First-principles data

We ran r²SCAN+U on monoclinic Pb2VO9P2 (#14) and found that its atomic volume is 14 A^3/atom. In experiments on it, the volume is 13.64 Å³/atom (293 K, diffraction).
We ran r²SCAN on Cs2CaP2O6 (R-3m) and found that its minimum phosphorus–oxygen bond distance d_min is 1.54 Å, its minimum calcium–oxygen bond distance d_min is 2.40 Å and its minimum cesium–oxygen bond distance d_min is 3.08 Å.
We ran r²SCAN on tetragonal GaZnBaGe2 (#119) and found that its L* value is 82, its CIE a* is -2, its CIELAB yellow-blue coordinate b* is 1 and its C* (CIELAB color) is 3.
We ran r²SCAN on SrPdO(PO4) (C2/c) and found that its energy width ΔE of the hyperbolic window is 1.02 eV and its absorptive part ε_2 of the interband dielectric function averaged from 800 to 2500 nm is 2.6.
When BaIrAl2 (R3m) is calculated with r²SCAN, the imaginary part of the interband dielectric function at 3 eV is 3.9 and the imaginary part of the interband dielectric function at 5 eV is 5.7.
We ran r²SCAN on Y3Au2Al4 (C2/m) and found that its C44 is 63.6 GPa, its C55 is 48.7 GPa, its C66 is 62.8 GPa, its C15 is -15.4 GPa, its C25 is -3.4 GPa and its C35 is -21.3 GPa.
When orthorhombic Ga2Zn10Y (#69) is calculated with r²SCAN, the energy width ΔE of the hyperbolic window is 0.00 eV and the absorptive part ε_2 of the interband dielectric function averaged from 800 to 2500 nm is 55.
We ran r²SCAN on triclinic Cu5Pt2Pd2 (#2) and found that its atomic volume is 13 A^3/atom.
We ran r²SCAN on tetragonal InZn2Rh4Mg (#123) and found that its DOS at E_F is 0.39 per eV per atom.
When orthorhombic ordered TaW1.5Mo0.5 (#65) is calculated with r²SCAN, the average partial charge on tantalum by Bader partitioning is 0.71 e, the average partial charge on tungsten by Bader partitioning is -0.49 e and the average partial charge on molybdenum by Bader partitioning is 0.07 e.
When TlTmCdCl6 (P-31c) is calculated with r²SCAN+rVV10, the energy separation ΔE to the next valence band is 0.33 eV.
We ran r²SCAN+rVV10 on orthorhombic AgNa2RbBr4 (#63) and found that its atomic volume is 30 A^3/atom.
We ran r²SCAN on Ra2GdAg5S6 (C2/m) and found that its minimum silver–sulfur bond distance d_min is 2.40 Å, its minimum gadolinium–sulfur bond distance d_min is 2.80 Å and its minimum radium–sulfur bond distance d_min is 3.25 Å.
We ran r²SCAN+U on Ba2YWO6 (P42/m) and found that its C11 is 228 GPa, its C12 is 113 GPa, its C13 is 86.9 GPa, its C33 is 271 GPa, its C44 is 50.1 GPa and its C66 is 110 GPa.
We ran r²SCAN on ScHf2NiCu2Al3 (Amm2) and found that its calculated E_gap is 0.0 eV.
When LaSc2MgPd4 (R-3m) is calculated with r²SCAN, the Re(ε) at 633 nm is -7.4 and the optical dielectric constant (imaginary part, 633 nm) is 7.8.
We ran r²SCAN+rVV10 on triclinic C20H28CoN4O12 (#2) and found that its magnetic polarization J is 0.062 T.
When KHgAlF6 (P-31c) is calculated with r²SCAN, the n-type DOS effective mass is 0.86 m_e, the N_C (300 K) is 2e+19 cm^-3, the energy distance from the lowest conduction band to the next is 0.32 eV, the hole mass is 14 m_e, the effective hole mass for density of states calculations is 21 m_e and the effective density of states for holes at T = 300 K is 2.4e+21 cm^-3.
We ran r²SCAN on rhombohedral Ga2Au4CuSr (#166) and found that its 3d orbital population per Cu atom (occupied states) is 9.8, its Cu 3d-band center vs. E_F (occupied states) is -2.55 eV, its 5d orbital population per Au atom (occupied states) is 9.7, its Au 5d-band center vs. E_F (occupied states) is -4.88 eV, its 4s orbital population per Ga atom (occupied states) is 1.5 and its Ga 4s-band center vs. E_F (occupied states) is -6.44 eV.
When monoclinic Co3Mg2 (#12) is calculated with r²SCAN, the interstitial electron count per f.u. is 0.03.
We ran r²SCAN on BaPdIn3 (I4mm) and found that its energy width ΔE of the hyperbolic window is 0.00 eV and its absorptive part ε_2 of the interband dielectric function averaged from 800 to 2500 nm is 33.
We ran r²SCAN on tetragonal Sn4Zn3PdBa2 (#115) and found that its 450 nm reflectance is 53 %, its 550 nm reflectance is 56 %, its 633 nm reflectance is 51 % and its 650 nm reflectance is 51 %.
We ran HSE06 on monoclinic AgTeS2Br (#11) and found that its calculated min. direct gap is 0.26 eV, its calculated energy gap including spin-orbit interaction is 0.13 eV and its calculated direct band gap with SOC is 0.26 eV.
When monoclinic C15H17BrN2O4 (#4) is calculated with r²SCAN+SOC, the hole-band spin splitting is 5 meV and the conduction-band spin splitting Δ_c is 0.00 meV.